Computed values

With HSE06+D3, we obtain for triclinic C$_{2}$H$_{6}$N$_{10}$S$_{2}$ (P-1) ((001) in-plane biaxial strain of -0.5%) an a of 5.410 Å, a cell length b of 5.795 Å, a c-axis length of 7.151 Å, a ρ$_{calc}$ of 1.834 g/cm³, a mean nearest-neighbor separation of 1.249 Å and a shortest C nearest-neighbour distance of 1.326 Å.
Calculations on MgCdZn4O6 (P3) with HSE06 yield an a of 5.754 Å, a c-axis length of 5.291 Å, a ρ$_{calc}$ of 5.411 g/cm³, a mean nearest-neighbor separation of 1.989 Å, a shortest O nearest-neighbour distance of 1.943 Å and a distance from O to its farthest first-shell neighbor of 2.240 Å.
Calculations on triclinic CuO$_{8}$P$_{2}$Zn$_{2}$ (P-1) ((100) in-plane biaxial strain of -3.6%) with HSE06 yield an a of 4.973 Å, a cell length b of 5.047 Å, a c-axis length of 6.292 Å, a ρ$_{calc}$ of 4.580 g/cm³, a mean nearest-neighbor separation of 1.627 Å and a shortest O nearest-neighbour distance of 1.511 Å.
With r2SCAN, we obtain for orthorhombic GaSr$_{4}$Zn$_{3}$ (Pmm2) an a of 4.574 Å, a cell length b of 4.901 Å, a c-axis length of 11.12 Å, a ρ$_{calc}$ of 4.105 g/cm³ and a mean nearest-neighbor separation of 2.902 Å.
Calculations on tetragonal BaGe$_{3}$Pt (I4mm) with r2SCAN yield an a of 4.596 Å, a c-axis length of 10.24 Å, a ρ$_{calc}$ of 8.447 g/cm³ and a mean nearest-neighbor separation of 2.716 Å. When it is measured, a = 4.564, c = 10.234 Å (293 K, Guinier powder XRD).
With r2SCAN, we obtain for hexagonal Al$_{3}$Au$_{2}$Hf$_{3}$Ir (P-62m) (at 12 GPa) an a of 6.542 Å, a c-axis length of 4.025 Å, a ρ$_{calc}$ of 13.38 g/cm³ and a mean nearest-neighbor separation of 2.597 Å.
Calculations on monoclinic C$_{2}$H$_{6}$Se$_{6}$ (P2$_{1}$/c) (at 4 GPa) with r²SCAN+D3(BJ) yield an a of 7.652 Å, a cell length b of 3.796 Å, a c-axis length of 14.44 Å, a ρ$_{calc}$ of 4.145 g/cm³, a mean nearest-neighbor separation of 1.532 Å and a shortest C nearest-neighbour distance of 1.433 Å.
Calculations on Mo6Co7 (R-3m) with r2SCAN yield an a of 4.756 Å, a c-axis length of 25.56 Å, a ρ$_{calc}$ of 9.834 g/cm³, a mean nearest-neighbor separation of 2.469 Å, a shortest Co nearest-neighbour distance of 2.357 Å and a distance from Co to its farthest first-shell neighbor of 2.845 Å. In the lab, Mo6Co7 (R-3m) shows a = 4.767, c = 25.65 Å (W6Fe7 type (D8_5), ideal composition, hexagonal axes, X-ray diffraction).
With PBEsol, we obtain for rhombohedral Ge$_{5}$SSe$_{3}$Te (R3m) an a of 3.942 Å, a c-axis length of 49.48 Å, a ρ$_{calc}$ of 5.684 g/cm³, a mean nearest-neighbor separation of 2.677 Å, a shortest S nearest-neighbour distance of 2.588 Å and a distance from S to its farthest first-shell neighbor of 2.886 Å.
With HSE06, we obtain for KVCl6 (F-43m) (+2% uniaxial strain along [111]) an a of 9.913 Å, a ρ$_{calc}$ of 2.065 g/cm³, a mean nearest-neighbor separation of 2.400 Å, a shortest K nearest-neighbour distance of 3.484 Å, a distance from K to its farthest first-shell neighbor of 3.543 Å and a mean ε$_{trans}$ of -0.548 %.
Calculations on tetragonal Se$_{2}$Sn$_{2}$TiZr (P4mm) (at 3 GPa) with r2SCAN yield an a of 3.896 Å, a c-axis length of 8.161 Å, a ρ$_{calc}$ of 7.164 g/cm³, a mean nearest-neighbor separation of 2.753 Å, a shortest Ti nearest-neighbour distance of 2.715 Å and a distance from Ti to its farthest first-shell neighbor of 2.957 Å.
Calculations on orthorhombic BrCs$_{2}$I$_{5}$K$_{4}$ (Amm2) with HSE06 yield an a of 7.400 Å, a cell length b of 7.400 Å, a c-axis length of 21.82 Å, a ρ$_{calc}$ of 3.159 g/cm³, a mean nearest-neighbor separation of 3.514 Å and a shortest K nearest-neighbour distance of 3.299 Å.
With HSE06+D3, we obtain for Rn (Im-3m) (at 3 GPa) an a of 4.637 Å, a ρ$_{calc}$ of 7.397 g/cm³, a mean nearest-neighbor separation of 4.015 Å, a shortest Rn nearest-neighbour distance of 4.015 Å, a distance from Rn to its farthest first-shell neighbor of 4.015 Å and a change in cell volume of -35.16 %.
Calculations on NiYb$_{2}$BaO$_{5}$ (Immm) (-0.75% axial strain in the [001] direction) with HSE06 yield an a of 3.739 Å, a cell length b of 5.665 Å, a c-axis length of 11.05 Å, a ρ$_{calc}$ of 8.830 g/cm³, a mean nearest-neighbor separation of 2.172 Å and a shortest Ni nearest-neighbour distance of 1.869 Å. Measurements on NiYb2BaO5 (Immm) find a = 3.745, b = 5.707, c = 11.04 Å (diffraction, on the paper's own axes).
Calculations on cubic Fe$_{7}$InN$_{2}$ (Fm-3m) with PBEsol yield an a of 7.521 Å, a ρ$_{calc}$ of 8.332 g/cm³, a mean nearest-neighbor separation of 2.036 Å, a shortest In nearest-neighbour distance of 2.659 Å and a distance from In to its farthest first-shell neighbor of 2.659 Å.
With PBEsol, we obtain for Ruddlesden-Popper Sr2TiO4 (I4/mmm) (+4.5% uniaxial strain along [110]) an a of 3.946 Å, a c-axis length of 12.39 Å, a ρ$_{calc}$ of 4.951 g/cm³, a mean nearest-neighbor separation of 2.104 Å, a shortest Sr nearest-neighbour distance of 2.445 Å and a distance from Sr to its farthest first-shell neighbor of 2.870 Å. As measured, unstrained Sr2TiO4 (I4/mmm) has a density of 4.7 g/cm³. As measured, unstrained Sr2TiO4 (tetragonal layered perovskite, I4/mmm) has a = 3.879, c = 12.593 Å (powder, from SrCO3 + TiO2, annealed 1100 C, X-ray diffraction).
With r2SCAN, we obtain for InGa3P2As2 (R3m) an a of 4.002 Å, a c-axis length of 39.50 Å, a ρ$_{calc}$ of 4.872 g/cm³ and a mean nearest-neighbor separation of 2.430 Å.
With r2SCAN, we obtain for tetragonal CFeLaN (P4/nmm) an a of 3.616 Å, a c-axis length of 7.453 Å, a ρ$_{calc}$ of 7.525 g/cm³, a mean nearest-neighbor separation of 1.887 Å, a shortest Fe nearest-neighbour distance of 2.061 Å and a distance from Fe to its farthest first-shell neighbor of 2.061 Å.
With r2SCAN, we obtain for tetragonal Al$_{3}$GaLa$_{2}$Pd$_{4}$ (P-4m2) (uniaxially strained by -2.4% along [001]) an a of 4.497 Å, a c-axis length of 9.708 Å, a ρ$_{calc}$ of 7.224 g/cm³, a mean nearest-neighbor separation of 2.663 Å, a shortest Pd nearest-neighbour distance of 2.467 Å and a distance from Pd to its farthest first-shell neighbor of 2.564 Å.
With PBEsol, we obtain for monoclinic Ag$_{2}$Au$_{9}$Pd (C2/m) (remark: doubtful: the k-mesh, or the interpolation on it, may be too coarse) an a of 14.08 Å and a cell length b of 5.687 Å.
With r²SCAN+rVV10, we obtain for monoclinic CrO$_{6}$Pd$_{2}$ (C2/m) (FM) an a of 12.23 Å, a cell length b of 2.988 Å, a c-axis length of 5.509 Å, a ρ$_{calc}$ of 5.979 g/cm³, a mean nearest-neighbor separation of 1.965 Å and a cell angle beta (conventional cell) of 95.44 °.
Calculations on monoclinic Mo$_{2}$PtSe$_{8}$V (P2/m) with r²SCAN+rVV10 yield an a of 5.995 Å, a cell length b of 3.451 Å, a c-axis length of 12.23 Å, a ρ$_{calc}$ of 7.018 g/cm³, a mean nearest-neighbor separation of 2.529 Å and a cell angle beta (conventional cell) of 90.24 °.
Calculations on orthorhombic Mn$_{4}$Ni$_{2}$PdPt (Cmmm) (at 10 GPa) with PBEsol yield an a of 5.088 Å, a cell length b of 10.05 Å, a c-axis length of 3.564 Å, a ρ$_{calc}$ of 11.64 g/cm³ and a mean nearest-neighbor separation of 2.401 Å.
With rev-vdW-DF2, we obtain for trigonal Hf$_{2}$S$_{2}$Se$_{4}$W (P3m1) an a of 3.476 Å, a c-axis length of 19.76 Å, a ρ$_{calc}$ of 7.395 g/cm³, a mean nearest-neighbor separation of 2.597 Å, a shortest W nearest-neighbour distance of 2.495 Å and a distance from W to its farthest first-shell neighbor of 2.496 Å.